DFT results

## Si in C2/m, +3.6% uniaxial strain along [100]
DFT-PBE results
V/N: 22 Å³/atom
observed: unstrained Si (Fd-3m): volume 20.02 Å³/atom (300 K, diffraction)

## stishovite (silicon dioxide), +4.5% shear strain between [001] and [110]
BKS (force field) results
E<sub>strain</sub>: 13.29 meV atom⁻¹
stress in shear: 12.41 GPa